Computed values

* β-cadmium diphosphide: HSEsol calculated min. direct gap 2.24 eV [experimental value: band gap 2.02 eV (single crystal, 293 K)]
* zinc manganite (ZnMn₂O₄) [I4₁/amd]: PBE+D3 volume 10.9 Å³/atom [experimental value: volume 10.80 Å³/atom (diffraction)]
* dimorphite (tetraarsenic trisulfide): OFR2 calculated band-gap energy 1.94 eV
* barium zinc fluoride (BaZnF₄) [Cmc2₁]: r2SCAN+D4 elastic stiffness coefficient c33 86.3 GPa, elastic stiffness coefficient c44 20.1 GPa, elastic stiffness coefficient c66 30.0 GPa
* vanadium(III) chloride (VCl₃) [R3̄]: PBE0 calculated min. direct gap 3.35 eV [experimental value: VCl3 (R-3): band gap 2.08 eV (film, 1 layer, 4.3 K, scanning tunnelling spectroscopy)]
* α-BaZn2As2 [Pnma], on the r2SCAN structure: G₀W₀@HSE06 calculated band-gap energy 1.07 eV [experimental value: BaZn2As2 (tetragonal ThCr2Si2-type (beta), I4/mmm): band gap 0.23 eV (ceramic, four-probe dc conductivity)]
* HfAu [P4/nmm]: PET-OMat (a learned potential that was trained on PBE), at its own relaxed structure and not DFT's formation energy from the elements -0.58 eV per atom
* monoclinic barium orthotitanate: optB88-vdW formation energy from the elements -3.32 eV per atom [experimental value: formation enthalpy -2243 kJ/mol]
* B1 lanthanum nitride: SCAN length of lattice vector a 5.295 Å [experimental value: a = 5.3 Å (NaCl type)]
* zircon erbium orthovanadate: optB88-vdW formation energy from the elements -3.31 eV per atom
* fluorite calcium fluoride: PET-OMat, harmonic, on a structure that the potential relaxed and DFT didn't (remark: without LO-TO splitting) top zone-centre optical mode 306 cm^-1 [experimental value: highest zone-centre phonon 323 cm⁻¹ (fluorite, single crystal, 300 K, Raman spectroscopy)]
* antimony telluroiodide (SbTeI) [C2/m]: r2SCANh formation energy from the elements -0.27 eV per atom [experimental value: formation enthalpy -55.9 kJ/mol (at 298 K, by electromotive force measurements)]
* ZnBr2 [I41/acd]: PET-OMATPES (a learned potential that was trained on r2SCAN), at its own relaxed structure and not DFT's volume 31.0 Å³/atom [experimental value: volume 29.42 Å³/atom (diffraction)]
* filled skutterudite Fe₄LaSb₁₂: PBEsol net magnetization 0.05 μ_B/atom
* orthorhombic perovskite strontium hafnate [Pnma]: HSE06+D3 length of lattice vector a 5.755 Å, b lattice parameter 8.101 Å, lattice parameter c 5.719 Å [experimental value: a = 4.069 Å (perovskite, pseudocubic cell, on the paper's own axes)]
* matlockite-type bismuth oxide iodide: PBE+D3 highest zone-center phonon frequency with LO-TO splitting 475 cm^-1